Compound & Space group & System & expt. & Functional & Remark & Result \\
\hline
Sn$_6$SiGe$_3$ & No. 6 & - & - & optB88-vdW & doubtful: it includes the strain energy of another functional's geometry & formation energy 0.07 eV per atom \\
SrPd$_2$P$_2$(100) surface & No. 139 & 4.2 Å film & bulk SrPd2P2 (I4/mmm): band gap 0 eV (a metal, no gap) & DFT (LDA) & - & computed band gap 0.00 eV \\